DFT results

Calculations on 2H-elemental silver with PBE+D3(BJ) yield a mean atomic volume of 17.0 Å³ per atom. Experimentally, it has a volume of 17.81 Å³/atom (diffraction).
With PET-OMat-S (machine-learned potential), we obtain for CsNaGeAs2 (space group Ima2) a mean atomic volume of 35.8 Å³ per atom.
With PET-OMat-S (machine-learned potential), we obtain for fcc Fe (space group Fm-3m) (remark: not the ground state) a mean atomic volume of 10.3 Å³ per atom. As measured, Fe (Fm-3m) has a volume of 11.58 Å³/atom (diffraction).
Calculations on La3Ag (space group P6_3/mmc) (under 1 GPa) with PET-MAD-S 1.6 (machine-learned potential) (remark: doubtful: it relaxed to a cell whose proportions differ from the given one's by over 8%) yield a mean atomic volume of 28.9 Å³ per atom.
With SevenNet-l3i5 (machine-learned potential), we obtain for Pt4NiAl5 (space group P3m1) a mean atomic volume of 16.9 Å³ per atom.
With PET-OMat-S (machine-learned potential), we obtain for TbN (space group Fm-3m) (+0.8% uniaxial strain along [111]) a mean atomic volume of 15.2 Å³ per atom. Measurements on unstrained TbN (Fm-3m) find a volume of 15.01 Å³/atom (diffraction).
Calculations on Ge5S2Se3 (space group C2/m) with MACE-MPA-0 (machine-learned potential) yield a mean atomic volume of 21.7 Å³ per atom.
Calculations on InF3 (indium(III) fluoride) (space group P-3m1) (under 12 GPa) with PBEsol yield a mean atomic volume of 11.7 Å³ per atom. Experiment gives InF3 (R-3c) at ambient pressure a volume of 15.19 Å³/atom (diffraction).
Calculations on Ge3N4 (germanium(IV) nitride) (space group I-43d) with LDA yield a mean atomic volume of 11.2 Å³ per atom.
Calculations on ZrMoPd6 (space group Pmm2) with EAM (force field) yield a mean atomic volume of 16.3 Å³ per atom.
Calculations on In6NP3Sb2 (space group P3m1) with PBE yield a mean atomic volume of 27.7 Å³ per atom.
With PBEsol, we obtain for CsI (cesium iodide) (space group Fm-3m) a mean atomic volume of 55.8 Å³ per atom. Measurements on CsI (Pm-3m) find a volume of 47.62 Å³/atom (diffraction).
With PBEsol, we obtain for ScYOsMg (space group F-43m) a mean atomic volume of 19.7 Å³ per atom.
With r²SCAN+D3(BJ), we obtain for BaNaAgSnSe4 (space group C2) (under 2 GPa) a mean atomic volume of 27.1 Å³ per atom.
Calculations on YAl2N3 (space group Immm) with LDA yield a mean atomic volume of 10.4 Å³ per atom.
With MACE-MPA-0 (machine-learned potential), we obtain for Hf3Zr2CN4 (space group R3m) a mean atomic volume of 12.0 Å³ per atom.
With PBE, we obtain for Ba2CaMoO6 (space group Fm-3m) a mean atomic volume of 15.1 Å³ per atom. Experimentally, it has a volume of 14.71 Å³/atom (diffraction).
Calculations on TiW2 (space group Cmmm) with revPBE yield a mean atomic volume of 16.3 Å³ per atom.
With PBEsol+D3(BJ)-ATM, we obtain for AlSb (aluminum antimonide) a mean atomic volume of 28.4 Å³ per atom. Measurements on it find a volume of 28.86 Å³/atom (diffraction).
With PET-OMat-S (machine-learned potential), we obtain for Cd5Hg3S7Se (space group R3m) a mean atomic volume of 26.9 Å³ per atom.
With rigid-ion Morse (force field), we obtain for ordered Ge0.75Si0.25O2 (space group Immm) (-3.6% uniaxial strain parallel to [100]) a mean atomic volume of 9.0 Å³ per atom.
Calculations on MgCd5Se3Te3 (space group P3m1) with PET-OMat-S (machine-learned potential) yield a mean atomic volume of 32.6 Å³ per atom.
With PBE+D3, we obtain for half-Heusler MgAuSn (space group F-43m) (-1.2% uniaxial strain along [110]) a mean atomic volume of 22.6 Å³ per atom. In experiments on unstrained MgAuSn (F-43m), the volume is 21.95 Å³/atom (diffraction).
With PET-OMat-S (machine-learned potential), we obtain for Li12Ga4SO11 (space group Amm2) a mean atomic volume of 11.1 Å³ per atom.
With SevenNet-l3i5 (machine-learned potential), we obtain for NdAlGe (space group I41md) (+2.4% biaxial strain in the (001) plane) a mean atomic volume of 23.1 Å³ per atom.
With PBE, we obtain for In2ZrN2S2 (space group P-6m2) a mean atomic volume of 18.2 Å³ per atom.
With PBE, we obtain for CsCoCl3 (cesium cobalt trichloride) (space group P6_3/mmc) (AFM, alternating (0001) planes) a mean atomic volume of 28.4 Å³ per atom. Experimentally, CsCoCl3 (P63/mmc) has a volume of 27.09 Å³/atom (diffraction).
With MACE-MPA-0 (machine-learned potential), we obtain for ordered NbW0.5Mo0.5 (space group Pmm2) ((001)-plane biaxial strain: -1%) a mean atomic volume of 16.8 Å³ per atom.
With PBEsol, we obtain for ordered Ta0.25Nb0.75C (space group C2/m) (under 1.5 GPa) a mean atomic volume of 10.9 Å³ per atom.
With PET-MAD-S 1.6 (machine-learned potential), we obtain for GaSbSe3 (space group R3m) (under 8 GPa) a mean atomic volume of 20.8 Å³ per atom.
Calculations on zinc-blende InP (space group F-43m) (-1.2% biaxial strain in the (110) plane) with vdW-DF-cx yield a mean atomic volume of 25.7 Å³ per atom. When unstrained InP (F-43m) is measured, the volume is 25.41 Å³/atom (diffraction).
With PET-OMat-S (machine-learned potential), we obtain for Ba4BiSb (space group I4mm) (-3% biaxial strain in the (001) plane) a mean atomic volume of 43.4 Å³ per atom.